HfTaN$_2$ (P4/mmm) / MACE-MPA-0 (machine-learned potential) / volume: 11 Å³/atom
ScTaO4 (P-4m2) / MACE-MPA-0 (machine-learned potential) / volume: 11 Å³/atom
Ruddlesden-Popper Sr$_2$SnO$_4$ (I4/mmm), -1.5% (001) biaxial strain / DFT (PBE) / volume: 15 Å³/atom
In5GaP6 (P3m1), -1.5% uniaxial strain along [0001] / DFT (PBEsol) / volume: 24 Å³/atom
Ga2PAs (Pmc21) / DFT (PBE) / volume: 22 Å³/atom
Ga$_2$CS (P3m1) / DFT-LDA / volume: 15 Å³/atom
ordered YScAl$_{0.5}$In$_{1.5}$N$_4$ (P2), +1.5% [001] uniaxial strain / DFT (PBE) / volume: 13 Å³/atom
BiFeO$_3$ (R3c), +1.5% (0001) biaxial strain / MACE-MPA-0 (machine-learned potential) (remark: not the ground state) / volume: 13 Å³/atom; vs measured: unstrained BiFeO3 (R3c): volume = 12.46 Å³/atom (298 K, diffraction)
ordered In$_{0.5}$Ga$_{0.5}$P$_{0.75}$As$_{0.25}$ (R3m), +3% [0001] uniaxial strain / MACE-MPA-0 (machine-learned potential) / volume: 25 Å³/atom
BeNi (Pm$\bar{3}$m) / RPBE / volume: 9 Å³/atom
MoSn3S8 (R-3m), +2.4% biaxial strain in the (0001) plane / PET-MAD-S 1.6 (machine-learned potential) / volume: 25 Å³/atom
Sn3Si5 (R3m), +2.4% biaxial strain in the (0001) plane / DFT-LDA / volume: 26 Å³/atom
InN / DFT (PBEsol) / volume: 15 Å³/atom; vs measured: volume = 15.39 Å³/atom (diffraction)
ordered Ge$_{1.5}$Si$_{1.5}$N$_4$ (Pm), +1% (010) biaxial strain / PET-OMat-S (machine-learned potential) / volume: 12 Å³/atom
Na$_2$Zn$_2$O$_3$ (P4$_3$2$_1$2), +1% (100) biaxial strain / DFT (PBEsol) / volume: 13 Å³/atom; vs measured: unstrained Na2Zn2O3 (P21/c): volume = 12.91 Å³/atom (diffraction)
CaF2-type CoSi$_2$, +1.2% (001) biaxial strain / r2SCAN meta-GGA / volume: 13 Å³/atom; vs measured: unstrained CoSi2 (Fm-3m): volume = 12.87 Å³/atom (diffraction)
Fe$_5$Co$_3$PtNi (Amm2), -1% (001) biaxial strain / DFT (PBEsol) / volume: 11 Å³/atom
ZnP$_2$O$_6$ (Cc), +2% (001) biaxial strain / PET-OMAD-S+D3(BJ) (machine-learned potential) / volume: 13 Å³/atom; vs measured: unstrained ZnP2O6 (Cc): volume = 13.17 Å³/atom (293 K, diffraction)
ordered Ta$_{0.25}$Nb$_{0.75}$P (Pmm2) / r2SCAN meta-GGA / volume: 16 Å³/atom
GaBP$_2$ (P$\bar{4}$m2) / revPBE / volume: 16 Å³/atom
antiperovskite Mn$_3$GaC / SevenNet-l3i5 (machine-learned potential) / volume: 11 Å³/atom; vs measured: volume = 11.83 Å³/atom (diffraction)
rh-In$_2$O$_3$ / r2SCAN meta-GGA / volume: 13 Å³/atom; vs measured: volume = 12.61 Å³/atom (diffraction)
wurtzite MgSe / DFT (PBEsol) / volume: 26 Å³/atom
Ge$_6$Si$_5$C (P3m1), -1.6% (11$\bar{2}$0) biaxial strain / SevenNet-0 (machine-learned potential) / volume: 20 Å³/atom